Calculated properties

Crystal  Symmetry  System  Functional  Calculated band gap [eV]  experiment
GaAlN2  R3m  (11-20) surface, 6.3 Å film  GGA-PBEsol  2.03  -
RuRhAl2  P4/mmm  (110) surface, 6.3 Å film  BLYP  0.00  -
2H-SSeW  -  freestanding sheet, number of layers: 2  HSE06@PBE  1.57  SSeW (P3m1): optical gap = 1.9 eV (film, 1 layer, 0 K, photoluminescence)
TiRuO4  P-421m  (100) surface, 4.6 Å film  r2SCAN meta-GGA  0.00  -
HfO$_6$SnSr$_2$  #87  -  GGA-PBEsol  4.12  -
ordered BaHf$_{0.5}$Zr$_{0.5}$O$_3$  #123  -  DFT-LDA  3.19  -
Zr3TiS8  -  sheet  HSE06 hybrid DFT  1.64  -
Na3Cu2F5  I4/mmm  (110) surface, 7.1 Å film  PBE+U+D3(BJ)  1.11  -
Si  C2/m  (001) surface, 4.7 Å film, hydrogen-capped  HSE06@PBE  2.61  bulk Si (phase not stated): band gap = 1.12 eV (indirect, intrinsic)
HfIn$_5$MgO$_{12}$Sc  #5  -  HSE06 hybrid DFT  3.08  -
ordered TiSn$_{0.5}$Ge$_{0.5}$O$_4$(001) surface  #71  thickness t = 9.8 Å  GGA-PBE  1.26  -
As$_2$Se$_3$  -  freestanding sheet  r2SCAN meta-GGA  2.03  -